Calculated properties

Task: estimate the MACE-MPA-0 (machine-learned potential) result for Sn$_{2}$Sb$_{2}$O$_{7}$ in No. 14.
Answer: heat of formation -1.41 eV atom⁻¹

Q: What does PET-OMat-S (machine-learned potential) give for FeNi in No. 221?
A: The heat of formation is 0.08 eV atom⁻¹.

Task: estimate the MACE-MPA-0 (machine-learned potential) result for Ta$_{3}$Mo$_{2}$CrN$_{6}$ in No. 156 (+0.5% biaxial strain in the (0001) plane).
Answer: mean atomic volume 10.3 Å³/atom

Task: estimate the r²SCAN result for Mg4InFeO7 in P63/mmc.
Answer: maximum spin magnetic moment on a single atom 4.130 Bohr magnetons

Q: What does GGA-PBEsol give for WC-type tantalum carbide?
A: The mean atomic volume is 11.3 Å³/atom.
Measurements on TaC (Fm-3m) find a volume of 11.04 Å³/atom (diffraction).

Q: What does mBJ give for TiSiO4 in Cmmm?
A: The hole effective mass m$_{h}$* harmonically averaged over directions is 2.018 mₑ.

Q: What does r²SCAN+rVV10 give for Hf$_{2}$ZrMoN$_{4}$ in No. 156 (remark: doubtful: it includes the strain energy of another functional's geometry)?
A: The heat of formation is -1.29 eV atom⁻¹.

Q: What does GGA-PBEsol give for InGaAlN$_{3}$ in No. 36 (+0.5% biaxial strain in the (010) plane)?
A: The energy difference ΔE with respect to the unstrained lattice is 0.558 meV atom⁻¹ and the avg. in-plane stress (+ = tension) is 1.585 GPa.

Task: estimate the optB88-vdW result for In3AlN4 in Cm.
Answer: mean atomic volume 14.8 Å³/atom

Task: estimate the GGA-PBE result for ordered Sc$_{0.75}$In$_{0.25}$N in No. 47 (+4.5% shear strain between [100] and [010]) (remark: doubtful).
Answer: mean electronic dielectric constant ε$_{∞}$ 10.57 and polarization-averaged long-wavelength refractive index 3.251

Task: estimate the GGA-PBE result for ZrTiO4 in P21 (+1.5% uniaxial strain along [010]).
Answer: calculated lowest direct band-gap energy E$_{dir}$ 2.643 eV
Experiment gives unstrained ZrTiO4 (alloy, Pbcn) a band gap of 3.65 eV (diffuse reflectance at room temperature).

Task: estimate the MACE-MPA-0 (machine-learned potential) result for K$_{2}$MnPI in No. 46 (+2% biaxial strain in the (100) plane) (remark: not the ground state).
Answer: energy difference ΔE with respect to the unstrained lattice 2.939 meV atom⁻¹ and avg. in-plane stress (+ = tension) 0.673 GPa

Task: estimate the vdW-DF-C09 result for MnP-type iron monophosphide (+3% biaxial strain in the (010) plane).
Answer: net spin moment 0.00 μB/atom

Q: What does GGA-PBEsol give for TiO$_{2}$ (titanium dioxide) in No. 14 (on the lattice of HfO2) (remark: doubtful: a control may not isolate what it is meant to, or may not be quite as described)?
A: The calculated E$_{g}$ is 2.50 eV.
Measurements on unstrained TiO2 (anatase, I41/amd) find a band gap of 3.2 eV.

Task: estimate the PET-OMat-S+D3(BJ) (machine-learned potential) result for Cd$_{2}$PI in No. 160 (-1% biaxial strain in the (0001) plane).
Answer: lowest ω$_{opt}$(Γ) (< 0 if imaginary) 29.11 1/cm

Q: What does GGA-PBEsol give for TiF$_{2}$ (titanium difluoride) in No. 225?
A: The mean atomic volume is 11.0 Å³/atom.
Experiment gives it a volume of 11.42 Å³/atom (diffraction).

Q: What does GGA-PBE give for Sn$_{4}$C$_{3}$Ge in No. 115 (remark: doubtful: it includes the strain energy of another functional's geometry)?
A: The heat of formation is 0.74 eV atom⁻¹.

Task: estimate the r²SCAN result for ordered SnSe$_{1.25}$S$_{0.75}$ in No. 8 (+2% biaxial strain in the (010) plane) (remark: doubtful).
Answer: hole effective mass m$_{h}$* harmonically averaged over directions 0.671 mₑ

Q: What does GGA-PBE give for B1 titanium carbide?
A: The heat of formation is -0.91 eV atom⁻¹.
Measurements on it find a formation enthalpy of -43.9 kcal/mol (B1, 298 K).

Q: What does MACE-MPA-0 (machine-learned potential) give for Ga$_{5}$InP$_{2}$As$_{4}$ in No. 146?
A: The G$_{Hill}$ is 32.09 GPa, the modulus of elasticity (Hill average) is 82.80 GPa, the stiffness matrix element C11 is 111.2 GPa, the stiffness matrix element C12 is 50.26 GPa, the stiffness matrix element C13 is 32.85 GPa and the stiffness matrix element C33 is 137.4 GPa.

Q: What does r²SCAN give for KMnInF6 in Imma?
A: The net spin moment is 0.00 μB/atom.

Task: estimate the PET-MAD-S 1.6 (machine-learned potential) result for MgGeN$_{2}$ (magnesium germanium nitride) in No. 156 (+0.8% biaxial strain in the (0001) plane).
Answer: energy difference ΔE with respect to the unstrained lattice 1.559 meV atom⁻¹ and avg. in-plane stress (+ = tension) 2.571 GPa

Q: What does SCAN give for LuCrAsS in P4/nmm?
A: The net spin moment is 0.00 μB/atom.

Task: estimate the GGA-PBEsol result for O3-NaVO$_{2}$ (+1.5% biaxial strain in the (001) plane) (remark: not the ground state).
Answer: maximum spin magnetic moment on a single atom 1.807 Bohr magnetons, energy difference ΔE with respect to the unstrained lattice 3.900 meV atom⁻¹ and avg. in-plane stress (+ = tension) 3.878 GPa
In experiments on unstrained NaVO2 (C2/m), the ordered moment is 0.98 μB (powder, for V).